At the DFT-r2SCAN level, MnRh3 in Pm-3m shows a shear modulus μ of 114 GPa and an E of 292 GPa.

According to DFT-r2SCAN, Sr3As4 in Fdd2 has an atomic volume of 28.8 Å³ per atom. Experiment gives it a volume of 28.30 Å³/atom (diffraction).

According to an optimally tuned hybrid (PBE-based, with a spin-orbit correction), Ag2GaBSe4 in I-4 has a theoretical smallest vertical gap minus fundamental gap at the optimally tuned hybrid level of 0.01 eV.

At the r2SCAN+rVV10, quasi-harmonic to first order level, AgCuZnGeTe4 in I-4 shows an average linear CTE at room temperature (r2SCAN) of 8.8 10⁻⁶/K, a mean linear CTE (300–1000 K, r2SCAN) of 9.2 10⁻⁶/K, a thermodynamic Gruneisen parameter γ$_{th}$ at room temperature from the r2SCAN meta-GGA of 0.98, a (∂P/∂T)_V at room temperature (r2SCAN) of 1.38 MPa/K, a coefficient of thermal expansion α$_{a}$ in the a direction at room temperature calculated with r2SCAN of 11.1 10⁻⁶/K and a r2SCAN b-axis CTE at room temperature of 11.1 10⁻⁶/K.

According to DFT-r2SCAN, ZnCo$_{2}$Zr$_{2}$ in Immm has an atomic volume of 15.8 Å³ per atom.

According to r2SCAN+rVV10, Sn$_{3}$RbAs$_{3}$ in Pnma has a theoretical band gap E$_{g}$ of 0.76 eV.

At the DFT-r2SCAN level, ordered Zr$_{0.75}$Ti$_{0.25}$N in R$\bar{3}$m shows a shear modulus μ of 164.1 GPa and an E of 408 GPa.

At the DFT-r2SCAN level, the Sn$_{3}$ZnCa$_{2}$(10$\bar{1}$4) surface in P6$_{3}$/mmc shows a work function Φ of 3.99 eV.

According to r2SCAN+rVV10, the BiIn$_{2}$Se(10$\bar{1}$2) surface in P$\bar{3}$m1 has a surface energy per unit area of 0.47 J/m^2.

According to DD-r2SCANH with spin-orbit coupling, double perovskite NbInBa$_{2}$O$_{6}$ has a theoretical band gap E$_{g}$ of 5.95 eV.

According to DFT-r2SCAN, B2 TlLi has a net magnetization of 0.00 μB per atom.

At the DFT-r2SCAN level, Y3Fe in Pnma (no spin) shows a B$_{0}$ of 56 GPa.

According to DFT-r2SCAN, Y$_{2}$O$_{2}$Te in I4/mmm has a formation energy from the elements of -3.25 eV per atom.

At the DFT-r2SCAN level, the (001) surface of RbZn4As3 in P4/mmm shows a surface energy per unit area of 0.28 J/m^2.

At the r2SCAN with spin-orbit coupling in second variation level, Fe$_{3}$CeB$_{2}$ in Cmmm shows a r2SCAN m$_{orb}$ at the site with the largest local moment of 0.043 μ_B.

According to DFT-r2SCAN, SnVO2 in R-3m (remark: the magnetic order is undecided) has a net magnetization of 0.00 μB per atom.